Benchmark for epsilon-Au3In

Volume: lab: 17.98 Å³/atom (diffraction) | calculated: r2SCAN+rVV10 18.06 Å³/atom; DFT (r2SCAN) 18.4 Å³/atom; DFT-PBEsol 17.9 Å³/atom; MACE-MPA-0 (machine-learned potential) 19 Å³/atom; DFT (LDA) 17.55 Å³/atom; PET-OMat-S (machine-learned potential) 18.86 Å³/atom; DFT-PBE 19.04 Å³/atom; PET-OMAD-S (machine-learned potential) 17.85 Å³/atom; MS0 17.69 Å³/atom; HSE12s 18.44 Å³/atom; r2SCAN+SOC 18.23 Å³/atom; BEEF-vdW 19.66 Å³/atom; hybrid DFT (HSE06) 18.42 Å³/atom; PET-MAD-S 1.6 (machine-learned potential) 18.66 Å³/atom